Simulation summary

Sc$_{2}$WN$_{4}$ (scandium tungsten nitride) (space group Pnma)
functional: HSEsol
theoretical E$_{g}$: 3.09 eV

Bi$_{2}$Sc$_{2}$In$_{2}$S$_{9}$ (bismuth scandium indium sulfide) (space group P2$_{1}$/m)
functional: HSE06
theoretical E$_{g}$: 2.60 eV

Sb$_{2}$SeS$_{2}$ (space group Pnma)
functional: r2SCAN+rVV10
theoretical E$_{g}$: 1.27 eV
experimental value: Sb2SeS2 (alloy, Pnma): band gap 1.42 eV (film, optical transmission)

SeO$_{2}$ (space group P2$_{1}$)
functional: G0W0 with spin-orbit coupling
theoretical E$_{g}$: 5.04 eV